Computed values

With HSE06, we obtain for TlAgMnSnI₆ (R3) a computed band gap of 2.48 eV.

Calculations on CaPbSn₂O₆ (Pmm2) with PBEsol yield a computed band gap of 1.47 eV.

With PBEsol+DMFT, we obtain for PdCo₂B (Cmcm) a computed band gap of 0.00 eV.

Calculations on LuNi₄Ga₂Al (R3̄m) ((101̄0) biaxial strain, ε = +1%) with HISS+SOC yield a computed band gap of 0.00 eV.

With BEEF-vdW, we obtain for LaAu (P63/mmc) a computed band gap of 0.00 eV.

Calculations on Sr5N2Se2 (C2/m) with r²SCAN yield a computed band gap of 1.04 eV.

Calculations on USi₃ (Pm3̄m) ((001)-plane biaxial strain: +1.5%, cell clamped out of plane) with r2SCAN+rVV10 yield a computed band gap of 0.00 eV. In experiments on unstrained USi3 (cubic, Pm-3m), the band gap is 0 eV (metallic, no gap).

With HSE06, we obtain for MoRu (Pm3̄m) a computed band gap of 0.00 eV. Experiment gives Mo0.5Ru0.5 (alloy) a band gap of 0 eV (a metal, no gap).

Calculations on Sn₂Si₁₁C (Imm2) with r²SCAN yield a computed band gap of 0.00 eV.

With HSE06+D3(BJ), we obtain for C3H6N10O3 (P1) (at 6 GPa) a computed band gap of 2.05 eV.

Calculations on ordered Cd₀.₅Zn₀.₅Te (Pna2₁) with r2SCAN+rVV10 yield a computed band gap of 1.40 eV.

With HSE06@PBE, we obtain for CaCd₂P₂ (P3̄m1) a computed band gap of 1.66 eV. Experiment gives CaCd2P2 (P-3m1) a band gap of 1.58 eV (powder, photoluminescence).

With rVV10, we obtain for HfTi₂SnS₈ (P3m1) (at p = 3 GPa) a computed band gap of 0.15 eV.

Calculations on MnPtFe6 (P-6m2) with HSE06 yield a computed band gap of 0.00 eV.

Calculations on ScTe₄ (P4/mcc) with HSE06 yield a computed band gap of 0.00 eV.

With MS-B86bl, we obtain for Fe₂GaSi (P4/mmm) a computed band gap of 0.00 eV.